Computed values

r²SCAN gives Co$_{4}$AlGe$_{3}$ (space group R3) a net magnetic moment μ of 0.4 μB per atom.
PBE+U predicts that Ba$_{5}$Fe$_{2}$V$_{3}$O$_{14}$ (space group P-3m1) has a net magnetic moment μ of 0.4 μB per atom.
PBEsol predicts that SrCaRu$_{2}$O$_{6}$ (space group I-42m) ((001) biaxial strain, ε = +1%) (remark: doubtful) has a net magnetic moment μ of 0.2 μB per atom.
PBEsol predicts that FeCl$_{2}$ (space group C2/m) (+3% biaxial (001) strain at constant perpendicular cell length) (remark: not the ground state) has a net magnetic moment μ of 0.0 μB per atom. In experiments on unstrained FeCl2 (R-3m), the saturation moment per atom is 1.467 μB (single crystal, in a saturating field, 4.2 K, saturation magnetisation above the metamagnetic transition).
revPBE gives MnAu$_{2}$ (space group I4/mmm) ((001) biaxial strain, ε = +1.5%) a net magnetic moment μ of 1.3 μB per atom. Experimentally, unstrained MnAu2 (I4/mmm) has a saturation moment per atom of 1.16 μB (in a saturating field, field-induced ferromagnetic state, above 20 kOe).
PW91 gives TiTa$_{8}$AlC$_{6}$ (space group P-6m2) (-3% uniaxial deformation along [11-20]) (remark: doubtful: the cells may differ in a second way, such as a distortion that only some of them made, so their differences needn't come from the stated change) a net magnetic moment μ of 0.0 μB per atom.
optB88-vdW gives cubic Co$_{3}$O$_{4}$ (under 4.5 GPa pressure) a net magnetic moment μ of 0.0 μB per atom.
HSE06 predicts that WRe$_{3}$Se$_{5}$Te$_{3}$ (space group P3m1) has a net magnetic moment μ of 0.2 μB per atom.